Computed values

- Cu2Sb3 in R-3c, (10-11) surface, 14.0 Å film: PBEsol work function 4.50 eV
- 2H-ZnSe, Pb(Zn), substituted fraction x = 1/18: PBEsol calculated widest gap near the Fermi level 0.767 eV, calculated gap between filled and empty levels 0.767 eV [experimental value: undoped ZnSe (P63mc): band gap 2.79 eV (single crystal, 295 K, photoconductivity maximum)]
- Ba₂Ir₃O₈ (barium iridium oxide) in #12, F(O) (site 2 of 3), substituted fraction x = 1/16: r2SCAN substitution energy -0.81 eV
- Lu₂BiO₂ (lutetium bismuth oxide) in #139: r2SCAN+D3(BJ)-ATM calculated band gap 0.00 eV [experimental value: band gap 0 eV (ThCr2Si2 type, a metal, no gap)]
- Pt₃Zr₂S₅Se₅ in #156, neutral V(Se) (site 5 of 5), supercell size: 45 atoms, reference: pure elements: r2SCAN+D3(BJ) formation energy 3.45 eV
- BeHfSi (beryllium hafnium silicide) in #194, Ga(Si), substituted fraction x = 1/24: r2SCAN (remark: doubtful) substitution energy 0.38 eV
- Sn5Ge7 in P3m1, neutral Cu interstitial, 36-atom cell, Sn-rich: r2SCAN (remark: doubtful) formation energy 1.41 eV
- Ta₂CN in #187, (112̄0) surface, film 7.4 angstroms in thickness: r2SCAN+SOC work function 4.51 eV
- ScMoC₂ (scandium molybdenum carbide), (112̄0)-oriented slab, ca. 8 Å thick, in the ordered crystal's own setting, outermost Sc sites occupied by Y: PBEsol work function 3.31 eV
- Hf2Sn in I4/mcm, (101) surface, 12.9 Å film: LDA (remark: doubtful: it includes the strain energy of another functional's geometry) surface energy 1.82 J/m2
- NiAg₂Al₅ intermetallic in #160: PBEsol density of states within about 0.2 eV of the Fermi level 0.432 states/eV per atom, shear modulus (Hill average) 40.86 GPa, Young's modulus (Hill average) 108.4 GPa, elastic constant C11 155.4 GPa, elastic constant C12 79.30 GPa, elastic constant C13 75.22 GPa
- Al7P5As2 in Cm, Sn substituting for Al (site 6 of 7), 1 in 21: HSE06 (remark: doubtful: it includes the strain energy of another functional's geometry) substitution energy 2.50 eV
- Bi2Te3 in Pnma, sheet, 2 layers: r2SCAN+D3(BJ) ionization potential 5.18 eV [experimental value: Bi2Te3 (R-3m): ionisation energy 5.3 eV (photoemission threshold)]
- BaGaTaO₅ (barium gallium tantalum oxide) in #15: PBEsol calculated band gap 3.42 eV
- TiIrRhGa in I-4m2: r2SCAN lattice constant a 4.090 Å, lattice constant c 6.777 Å
- TaVAl₆ intermetallic in #123: PET-OMAD-S (machine-learned potential) elastic constant C44 93.86 GPa, Poisson's ratio (Hill average) 0.213
- La₃Ni₄Ga₂ intermetallic in #12: PBEsol formation energy -0.50 eV/atom
- Pt3Ni5 in Cmmm: optPBE-vdW density of states within about 0.4 eV of the Fermi level 1.552 states/eV per atom, spin polarisation near the Fermi level -40.33 %, largest spin moment on one atom 0.669 μB
- Ti8CN4 in R-3m, neutral Ar interstitial, 26-atom cell: r2SCAN-L density of states within about 0.4 eV of the Fermi level 0.567 states/eV per atom
- TaCu2Al in P4mm, Cd substituting for Al, 1 in 8: PBEsol substitution energy 1.29 eV
- Ti3InN in C2/m, (100) surface, 4.4 Å film: r2SCAN work function 3.86 eV
- ordered Mg₀.₅Zn₀.₅La₂ in #123: HSE06 density of states within about 0.4 eV of the Fermi level 0.979 states/eV per atom
- Al₃InAs₂Sb₂ in #156, (112̄0) surface, film 6.4 angstroms in thickness: r2SCAN surface energy 0.54 J/m2
- Nb in P63/mmc, (10-10) surface, 9.4 Å film: r2SCAN density of states within about 0.2 eV of the Fermi level 1.172 states/eV per atom
- Co2AlSi2 in P-3m1, Ru substituting for Co, 1 in 12: r2SCAN density of states within about 0.4 eV of the Fermi level 0.348 states/eV per atom
- CoZnTe₂O₆ in #14: HSE06 transverse speed of sound in a polycrystal 2.744 km/s, elastic Debye temperature 394.6 K
- La₈SbP₃Te₄ in #166, As(P), substituted fraction x = 1/6: r2SCAN lattice constant a 8.909 Å, lattice constant c 22.39 Å, mean distance from the doped site to its 6 nearest neighbours 3.070 Å, change in volume per atom 0.422 %
- InLaCa₂Se₂S₂ in #10: MACE-MPA-0+D3(BJ) (machine-learned potential) formation energy -1.75 eV/atom
- MoP₂ (molybdenum phosphide) in #36, Pd(Mo), substituted fraction x = 1/12: PBEsol substitution energy 2.23 eV
- ScTi4Rh5 in P4/mmm, (110) surface, 8.4 Å film: PBEsol calculated band gap 0.00 eV
- AgBO2 in I-42d, (110) surface, 14.8 Å film: LDA electron affinity 4.80 eV
- Zn₃Cd₅Se₆Te₂ in #160, neutral Teᵢ, supercell size: 48 atoms, reference: pure elements: r2SCAN+SOC (remark: doubtful: it includes the strain energy of another functional's geometry) formation energy 1.58 eV